SrPd5 (space group P6/mmm, hexagonal)
functional: DFT (r2SCAN)
cell parameter a: 5.417 Å
lattice constant c: 4.397 Å
measured: a = 5.383, c = 4.392 Å (diffraction)

ordered Hf0.5Zr0.5SiO4 (space group I-4, tetragonal)
functional: DFT-PBE
cell parameter a: 4.771 Å
lattice constant c: 10.58 Å

InGaSSe, Te substituting for Se in a sheet, 1 in 9
functional: DFT-PBE
cell parameter a: 3.863 Å
z_max − z_min of the atomic positions: 5.372 Å
mean dopant-site bond length (CN = 3): 2.800 Å
relative change in area per atom: 0.786 %

MgCdSSe (space group R3m)
functional: DFT-PBEsol
cell parameter a: 4.163 Å
lattice constant c: 20.27 Å

CdFeBr4 (space group C2/m)
functional: rVV10
cell parameter a: 12.57 Å
unit-cell edge length b: 3.877 Å
lattice constant c: 6.882 Å
crystallographic density Dx: 4.915 g/cm^3
mean NN distance: 2.691 Å
β angle of the conventional unit cell: 100.5 °

RuSbAs (space group Pmn21), under -1% of biaxial strain in the (010) plane (on the ordered crystal's own axes)
functional: DFT-PBE
cell parameter a: 3.092 Å
unit-cell edge length b: 6.527 Å
lattice constant c: 5.693 Å

Sb2SeTe2 (space group P1, triclinic)
functional: PBE+D3(BJ)
cell parameter a: 4.190 Å
unit-cell edge length b: 7.257 Å
lattice constant c: 10.08 Å

ordered MgTe0.25Se0.75 (space group P-43m, cubic), Bi(Se) defect, 1/12 substitution
functional: DFT-PBEsol
cell parameter a: 6.102 Å
mean dopant-site bond length (CN = 4): 2.846 Å
relative change in volume per atom: 1.990 %

ordered In0.5Ga0.5P0.5As0.5 (space group P3m1, trigonal)
functional: DFT-PBE
cell parameter a: 4.118 Å
lattice constant c: 6.837 Å
crystallographic density Dx: 4.803 g/cm^3
mean NN distance: 2.509 Å
mean bond length at the Ga site for 4-fold coordination: 2.485 Å

ordered Ga0.8Al0.2As (space group Imm2, orthorhombic)
functional: DFT-PBEsol
cell parameter a: 4.026 Å
unit-cell edge length b: 20.11 Å
lattice constant c: 5.685 Å
crystallographic density Dx: 4.909 g/cm^3
mean NN distance: 2.461 Å
minimum distance between any two atoms: 2.458 Å

SrSnP, film, in (100) orientation,, thickness t ≈ 9 Å (ordered-cell indices)
functional: DFT-PBEsol
cell parameter a: 4.324 Å
unit-cell edge length b: 8.891 Å
mean NN distance: 2.623 Å
z_max − z_min of the atomic positions: 6.435 Å

Hf3Zr3CN5 (space group P2/m, monoclinic)
functional: DFT-PBEsol
cell parameter a: 5.580 Å
unit-cell edge length b: 3.211 Å
lattice constant c: 7.852 Å

TaWN2 (space group P-6m2, hexagonal)
functional: DFT-PBEsol
cell parameter a: 2.888 Å
lattice constant c: 5.739 Å
crystallographic density Dx: 15.73 g/cm^3
mean NN distance: 2.193 Å
mean bond length at the W site for 6-fold coordination: 2.187 Å

WO3 (space group P-421m), N substituting for O (next to 1 W), 8.33% N
functional: DFT (r2SCAN)
remark: doubtful
cell parameter a: 7.652 Å
lattice constant c: 3.868 Å

HfTa2C3 (space group P2/m, monoclinic), Nb(Ta) defect (site 2 of 3), 25% Nb doping
functional: DFT (r2SCAN)
cell parameter a: 5.541 Å
unit-cell edge length b: 3.195 Å
lattice constant c: 7.822 Å
mean dopant-site bond length (CN = 6): 2.272 Å
relative change in volume per atom: 0.220 %

In6PSb5 (space group P-3m1), Sn substituting for Sb (site 2 of 3), 6.67% Sn
functional: DFT (r2SCAN)
cell parameter a: 4.153 Å
lattice constant c: 21.66 Å
mean dopant-site bond length (CN = 6): 3.068 Å
relative change in volume per atom: -0.015 %

Ge2Sb2Se5 (space group P-3m1)
functional: rev-vdW-DF2
cell parameter a: 4.027 Å
lattice constant c: 16.12 Å
crystallographic density Dx: 5.749 g/cm^3
mean NN distance: 2.812 Å
average interlayer spacing: 16.12 Å

WMo2C3 (space group P-6m2, hexagonal), Nb(Mo) defect, 1/8 substitution
functional: DFT (r2SCAN)
cell parameter a: 2.924 Å
lattice constant c: 8.503 Å
mean dopant-site bond length (CN = 6): 2.234 Å
relative change in volume per atom: 0.831 %

ordered Sn0.5Si0.5O2 (space group P-421m, tetragonal)
functional: DFT (r2SCAN)
cell parameter a: 4.466 Å
lattice constant c: 5.923 Å
crystallographic density Dx: 5.926 g/cm^3
mean NN distance: 1.831 Å
minimum distance between any two atoms: 1.792 Å

Ti3Hf2C2N3 (space group R3m, rhombohedral)
functional: DFT-PBE
cell parameter a: 3.135 Å
lattice constant c: 38.04 Å

W2MoSi6 (space group C2/m), Ni substituting for Si (next to 2 Mo, 5 Si and 3 W), 1 in 30
functional: DFT (r2SCAN)
cell parameter a: 8.482 Å
unit-cell edge length b: 3.196 Å
lattice constant c: 9.596 Å
mean dopant-site bond length (CN = 10): 2.579 Å
relative change in volume per atom: -0.089 %

Cu (space group Fm-3m)
functional: DFT-PBE
cell parameter a: 3.633 Å
crystallographic density Dx: 8.805 g/cm^3
mean NN distance: 2.569 Å
minimum distance between any two atoms: 2.569 Å
measured: a = 3.61 Å (fcc, 298 K), density 8.93 g/cm³ (cubic, 298 K)

CuPt-ordered InAlP2 (space group R3m)
functional: DFT-PBEsol
cell parameter a: 4.009 Å
lattice constant c: 19.67 Å
crystallographic density Dx: 3.708 g/cm^3
mean NN distance: 2.407 Å
minimum distance between any two atoms: 2.354 Å

YB2C2 (space group P4/mbm, tetragonal)
functional: DFT-PBEsol
cell parameter a: 5.330 Å
lattice constant c: 3.510 Å
crystallographic density Dx: 4.481 g/cm^3
mean NN distance: 1.746 Å
mean bond length at the Y site for 16-fold coordination: 2.686 Å
measured: a = 5.351, c = 3.561 Å (powder X-ray diffraction)